Compound, Symmetry, System, experiment, Functional, Remark, Result
15R-SiC, R3m, +1% uniaxial strain along [0001], "unstrained SiC (15R, R3m): density 3.21 g/cm³; unstrained SiC (15R1 (cchch stacking), R3m): a = 3.073, c = 37.7 Å (hexagonal axes)", DFT-PBEsol, -, cell parameter a 3.077 Å; lattice parameter c 38.18 Å; mass density 3.190 g cm⁻³; avg. NN distance r_NN 1.888 Å; shortest Si–neighbor distance in the first coordination shell 1.887 Å; longest Si bond length in the first coordination shell 1.909 Å
BaPb2As2O8, "P1, no. 1", +2% biaxial strain in the (010) plane, -, DFT-PBE, -, theoretical lowest direct bandgap 3.360 eV
PbSnO2S, "I4mm, no. 107", -, -, PBE+D3(BJ), -, N(E) within ~0.2 eV of E_F 0.378 states/eV per atom
w-BN, P63mc, -3% biaxial strain in the (0001) plane, "BN (hexagonal (h-BN), P63/mmc): smallest direct gap 6.45 eV (film, doped, 300 K, photocurrent excitation spectroscopy)", DFT-PBEsol, -, theoretical lowest direct bandgap 7.820 eV
chalcopyrite ZnSnSb2, -, +1.6% uniaxial strain along [001], unstrained ZnSnSb2 (I-42d): band gap 0.4 eV, DFT (LDA), -, theoretical band gap E_g 0.00 eV
W2Se3Te, -, "sheet, -1% biaxial strain in its plane", -, hybrid DFT (HSE06), -, theoretical lowest direct bandgap 1.976 eV
Cd2Bi, "P63/mmc, no. 194", -, -, DFT-PBE, -, cell parameter a 5.497 Å; lattice parameter c 6.215 Å; mass density 8.858 g cm⁻³; avg. NN distance r_NN 3.107 Å; shortest Cd–neighbor distance in the first coordination shell 3.107 Å; longest Cd bond length in the first coordination shell 3.534 Å
BeCd3S2Se2, "P3m1, no. 156", +1% biaxial strain in the (11-20) plane, -, DFT-PBEsol, -, CBM effective mass 0.12 m0
ordered In0.25Ga0.75Sb, "R3m, no. 160", -, -, DFT (LDA), without LO-TO splitting, highest Γ-point phonon frequency 218 cm-1
cubic BaTiO3, Pm-3m, +1.6% biaxial strain in the (001) plane, -, DFT-PBEsol, -, energy relative to the unstrained structure 6.363 meV per atom; average in-plane stress (tensile positive) 5.191 GPa
ordered AlAs0.5Sb0.5, "Pmn21, no. 31", -, -, PET-OMat-S (machine-learned potential), -, "isotropic shear modulus μ (Hill approximation) 33.70 GPa; Young's modulus (Voigt–Reuss–Hill average) 84.44 GPa; Poisson's ratio from the Hill-averaged bulk and shear moduli 0.253; hardness (Vickers, empirical estimate) 5.089 GPa; polycrystalline P-wave velocity 5.111 km s⁻¹; isotropic aggregate V_S 2.939 km s⁻¹"
Cs2SnGeCl6, "Pm, no. 6", -, -, DFT-PBEsol, doubtful, harmonic average of the effective mass of holes over crystal directions 1.530 m0
ZrTiSiGe, "Pm, no. 6", -, -, MACE-MPA-0 (machine-learned potential), -, lowest q = 0 optical phonon frequency ν_opt (minus sign if imaginary) 118.5 cm-1
Li, "Im-3m, no. 229", -, "C11 13.5 GPa (bcc, 298 K), C12 11.4 GPa (300 K), C44 8.8 GPa (bcc, 298 K)", RPBE, -, N(E) within ~0.2 eV of E_F 0.477 states/eV per atom; average Fermi velocity 8.486 10⁵ m/s; stiffness matrix element C11 12.34 GPa; stiffness matrix element C12 12.09 GPa; stiffness matrix element C44 12.28 GPa
Ga2AlPAs2, "Imm2, no. 44", +1% biaxial strain in the (001) plane, -, RPBE, -, theoretical band gap E_g 0.91 eV
α-HGaO2, -, -0.75% uniaxial strain along [010], "HGaO2 (Pnma): a = 9.791, b = 2.973, c = 4.517 Å (293 K, diffraction, on the paper's own axes); unstrained HGaO2 (orthorhombic, Pnma): density 5.23 g/cm³ (298 K)", DFT-PBEsol, -, cell parameter a 9.825 Å; b-axis length 2.953 Å; lattice parameter c 4.477 Å; mass density 5.252 g cm⁻³; avg. NN distance r_NN 1.385 Å; shortest H–neighbor distance in the first coordination shell 1.043 Å
Zr5Te2Se2, "C2/m, no. 12", +2% biaxial strain in the (100) plane, -, MACE-MPA-0 (machine-learned potential), -, atomic volume 24.5 Å^3/atom
Al3P2As, "P3m1, no. 156", -, -, DFT (LDA), without LO-TO splitting, highest Γ-point phonon frequency 442 cm-1
SbVSe4, P-6m2, "+3% biaxial strain in the (11-20) plane, other dimensions held", -, PBE+D3(BJ), -, avg. NN distance r_NN 2.664 Å; shortest V–neighbor distance in the first coordination shell 2.547 Å; longest V bond length in the first coordination shell 2.572 Å
CaZrGe2Si2, "Imm2, no. 44", -, -, DFT-PBE, doubtful, N(E) within ~0.2 eV of E_F 0.444 states/eV per atom
ordered Ge0.5Si0.5O2, "F-43m, no. 216", -, -, PBE+rVV10L, doubtful, harmonic average of the effective mass of holes over crystal directions 1.764 m0
W8SiCN6, "Fmm2, no. 42", -, -, WC, -, N(E) within ~0.4 eV of E_F 0.423 states/eV per atom
Ni3Ag3Sn2, Pm, +2.4% biaxial strain in the (001) plane, -, DFT-PBE, -, atomic volume 16.7 Å^3/atom
CdCl2-type CoCl2, -, -1.6% uniaxial strain along [11-20], -, vdW-DF-C09, -, net magnetic moment μ 1.00 Bohr magnetons per atom
alpha-MoSi2, "I4/mmm, no. 139", -, -, DFT-PBEsol, -, N(E) within ~0.2 eV of E_F 0.087 states/eV per atom
GaAl2N3, "Cm, no. 8", -, -, GLLB-SC, -, harmonic average of the effective mass of holes over crystal directions 0.755 m0
VNiSi, "F-43m, no. 216", -, -, DFT-PBE, -, atomic volume 13.8 Å^3/atom
cubic PbTiO3, -, -, "PbTiO3 (P4mm): volume 12.66 Å³/atom (90 K, diffraction)", DFT-PBEsol, -, atomic volume 12.1 Å^3/atom
Ag2SnWO6, R-3, -, -, DFT-PBEsol, -, ΔH_f -1.35 eV/atom
Ni2ReSn, "Fm-3m, no. 225", -, -, DFT (LDA), doubtful, lowest q = 0 optical phonon frequency ν_opt (minus sign if imaginary) 150.6 cm-1
FeMo2, "P-3m1, no. 164", P-3m1 order with 67% unlike pairs, -, EAM (force field), -, atomic volume 14.4 Å^3/atom
Pb2SnTiO6, "Pmm2, no. 25", -, -, DFT (r2SCAN), -, CBM effective mass 0.65 m0